Formula	Space group	System	Functional	Remark	Result	experiment
GaAlN2	P3m1	-	HSE06	-	calculated band gap E_g 4.25 eV	-
KSi2N3	Cc	-	HSE06	-	calculated E_g (direct) 4.08 eV; ρ 3.40 g/cm^3; E_compound − E_competing phases 287 meV/atom	-
Sr3WP4	I-43m	-	PBE	-	largest principal effective mass of holes 0.48 m₀; density of states effective mass of holes m_dh 0.95 m₀; splitting between the top two valence bands at the VBM 0.00 eV; minimum energy spacing between the highest and second-highest valence bands near the band edge 0.00 eV; electron Fermi surface complexity factor 3.0	-
niobium tetrachloride	C2/m	-	HSE06	-	calculated E_g (direct) 2.05 eV	-
LiNi2Si	Fm-3m	-	r2SCAN	-	ρ 6.13 g/cm^3; E_compound − E_competing phases -47 meV/atom; cohesive energy of the solid 4.37 eV per atom; DOS at E_F 0.54 per eV per atom	-
SrZn2	Imma	-	PBEsol	-	resistivity of a square wire of width 8 nm at room temperature 59.4 micro-ohm cm	-
AgCuWSe4	I222	-	r2SCAN+D4	-	minimum energy spacing between the highest and second-highest valence bands near the band edge 0.11 eV; effective hole mass m_h* along the direction of smallest mass 0.59 m₀; largest principal effective mass of holes 45.21 m₀; splitting between the top two valence bands at the VBM 0.15 eV; ratio of largest to smallest in-plane hole effective mass 1.6; hole effective mass along the lightest in-plane direction 0.59 m₀	-
CuAlSn2P4	I-4	gap: HSE06, wavelength: 589, thickness: 100	an independent-particle absorption spectrum (r2SCAN, shifted to HSE06's gap)	-	calculated blueshift of the optical absorption onset from the electronic band gap 0.08 eV; refractive index at 589 nm 4.14; Δn(589 nm) 0.123	-
ytterbium(II) bromide	Pnnm	-	r2SCAN+rVV10	-	volume 31.7 Å³ per atom	volume 33.46 Å³/atom (diffraction)
Zr3TcH8	Pm-3m	-	r2SCAN	-	net magnetic moment μ 0.00 μ_B/atom	-
Sr8Al12O21Te2	Cm	-	r2SCAN	-	calculated Kane energy E_P of the lowest direct interband transition 0.49 eV	-
Cu4SBr2	P2_1	-	r2SCAN+D4	-	minimum energy spacing between the highest and second-highest valence bands near the band edge 0.00 eV; effective hole mass m_h* along the direction of smallest mass 1.46 m₀; largest principal effective mass of holes 5.93 m₀; splitting between the top two valence bands at the VBM 0.12 eV; mean in-plane effective mass of electrons m_e* 0.31 m₀	-
CaHg3	P6_3/mmc	-	r2SCAN	-	ρ 10.85 g/cm^3; E_compound − E_competing phases -39 meV/atom; cohesive energy of the solid 1.30 eV per atom; DOS at E_F 0.41 per eV per atom	-
PdCu4Al2	R-3m	-	r2SCAN, for the best-conducting or the mean polarisation	above a zero of ε1 at 2.62 eV that is too damped to count	lowest plasmon energy for the most conductive or the average polarisation 15.92 eV	-
Na5Mg7Ag2Sb7	Pm	-	r2SCAN	-	volume 25.7 Å³ per atom	-
Ca3Re2N6	I4/mmm	-	r2SCAN	-	ρ(300 K) for 8 nm × 8 nm wire from r2SCAN 60.6 micro-ohm cm	-
Cu5Zn4Ga	P4/nmm	-	r2SCAN	-	α_sol (flat surface) 22 %; quasi-static Q_LSPR (−ε_1/ε_2) at 800 nm 7.54; reflectance R at λ = 800 nm 95 %; visible light transmittance of a film 10 nm thick 37 %; variation of reflectance R with polarisation at 800 nm 1 points; second-largest principal plasma energy ħω_p as a fraction of the largest 1	-
gallium antimonide-I	-	-	r2SCAN	-	ρ 5.52 g/cm^3; E_compound − E_competing phases -235 meV/atom; cohesive energy of the solid 2.93 eV per atom	density 5.61 g/cm³ (cubic), cohesive energy 580 kJ/mol (zinc blende)
ordered Cd0.5Zn0.5GeO3	P2_1/c	-	r2SCAN	-	largest principal effective mass of holes 15.89 m₀; splitting between the top two valence bands at the VBM 0.07 eV; smallest vertical gap to the next band up among states near the conduction band edge 2.11 eV; minimum energy spacing between the highest and second-highest valence bands near the band edge 0.01 eV; magnitude of the exchange splitting of the conduction band edge 0.00 eV; magnitude of the exchange splitting of the valence band edge 0.00 eV	-
La2RhAs	R-3m	-	r2SCAN+rVV10	-	formation energy -1.12 eV per atom	-
KZnH3	R3m	-	PBEsol, on the structure from r2SCAN	-	optical dielectric constant ε_∞ (PBEsol) 3.45	-
Nb12AlGe2Sb	Fm-3	-	PBEsol	-	net magnetic moment μ 0.00 μ_B/atom	-
Ba2Ca2P2O	I4/mmm	-	r2SCAN	-	calculated Kane energy E_P of the lowest direct interband transition 2.11 eV	-
Sc2HfSe4	Cmmm	O interstitial (O_i)	r2SCAN+rVV10	-	binding energy of an extra oxygen atom to the host lattice 3.33 eV; volume occupied by a single inserted O atom 11.2 Å3; net spin moment change of the simulation cell after inserting one oxygen atom 0.00 μ_B	-